DFT results

Q: What does PBE+U give for Mn2S3O9 (space group P63/m)?
A: The largest atomic spin magnetic moment is 4.440 Bohr magnetons.

Task: estimate the DFT-LDA result for CdZn3O4 (space group Cm).
Answer: calculated minimum direct band gap 0.273 eV
In the lab, CdZn3O4 (alloy, P63mc) shows a band gap of 2.46 eV (film, near-band-edge luminescence).

Task: estimate the PBE+D3(BJ) result for Hg2PBr (space group R3m) (+1.5% biaxial strain in the (0001) plane).
Answer: volume 30.4 Å³ per atom

Q: What does DFT (PBEsol) give for HfTi3O8 (space group P-4m2) (remark: without LO-TO splitting)?
A: The highest phonon wavenumber at q = 0 (without LO–TO splitting) is 731 cm^-1.

Task: estimate the DFT (PBE) result for ScAlO3 (space group C2/c) (at 4 gigapascals).
Answer: harmonic average of the effective mass of holes over crystal directions 0.936 m_e

Q: What does DFT (PBEsol) give for Ta3VO10 (space group Pm)?
A: The formation energy from the elements is -2.75 eV atom⁻¹.

Q: What does DFT (PBEsol) give for WMoO6 (space group P4mm)?
A: The volume is 13.9 Å³ per atom.

Q: What does r2SCAN meta-GGA give for HfWTi3C5 (space group R3m) (-1.5% biaxial strain in the (0001) plane, other dimensions held)?
A: The electronic density of states near the Fermi level (within about 0.2 eV) is 0.190 states/eV per atom.

Q: What does WC give for HfSnSiGeO8 (space group Imm2)?
A: The calculated minimum direct band gap is 1.956 eV.

Task: estimate the DFT-LDA result for Li2SrTa2Se7 (space group I4/mmm).
Answer: electronic density of states near the Fermi level (within about 0.4 eV) 0.291 states/eV per atom

Q: What does DFT-LDA give for InS (space group P-6m2) (remark: doubtful: it includes the strain energy of another functional's geometry)?
A: The formation energy from the elements is -0.59 eV atom⁻¹.
In experiments on InS (Pnnm), the formation enthalpy is -140.6 kJ/mol (298 K).

Task: estimate the PET-OMat-S (machine-learned potential) result for In3GaSb4 (space group P-43m).
Answer: volume 34.9 Å³ per atom